Calculations on the point defect Pt_Sn^0 in HfSnPtS6 [P3m1] (36-atom supercell) with LDA yield a calculated largest gap near E_F of 0.710 eV and a calculated HOMO-LUMO energy gap ΔE_HL of 0.710 eV. With r2SCAN, we obtain for the point defect S_Se^0 in HfZr2S4Se2 [P-3m1] (36-atom supercell) a calculated largest gap near E_F of 0.884 eV and a calculated HOMO-LUMO energy gap ΔE_HL of 0.884 eV. With optPBE-vdW, we obtain for the point defect V_O^0 (site 4 of 4) in Rb4CuSi2O7 [P-1] (28-atom supercell) (remark: doubtful: the moment doesn't fit the electron count, so bands are partly filled on this k-mesh) a calculated largest gap near E_F of 1.202 eV and a calculated HOMO-LUMO energy gap ΔE_HL of 0.000 eV. With HSE06, we obtain for the point defect V_O^0 (site 1 of 6) in MgZnSn3O8 [Cm] (26-atom supercell) a calculated largest gap near E_F of 2.467 eV and a calculated HOMO-LUMO energy gap ΔE_HL of 2.467 eV. When Cd0.25Zn0.75S (alloy, P63mc) is measured, the band gap is 3.2 eV (film, optical absorption). Calculations on the point defect V_S^0 (site 1 of 4) in CdZn3S4 [Cm] (32-atom supercell) with PBEsol yield a calculated largest gap near E_F of 1.353 eV and a calculated HOMO-LUMO energy gap ΔE_HL of 1.353 eV. Calculations on the point defect Li_Na in KNaTa2O6 [Fm-3m] (1 in every 4 substituted) with rSCAN yield a calculated largest gap near E_F of 2.650 eV and a calculated HOMO-LUMO energy gap ΔE_HL of 2.650 eV. With HSEsol, we obtain for a neutral Cr vacancy in inverse trirutile Cr2WO6 [P42/mnm] (36-atom cell) (remark: not the ground state) a calculated largest gap near E_F of 0.669 eV, a calculated HOMO-LUMO energy gap ΔE_HL of 0.390 eV, a net spin magnetisation per cell of 18 μ_B and a largest local spin magnetic moment μ_spin of 2.853 μ_B. With B3LYP+SOC, we obtain for Na2TlInS4 [P2/m] a calculated largest gap near E_F of 1.833 eV and a calculated HOMO-LUMO energy gap ΔE_HL of 1.833 eV.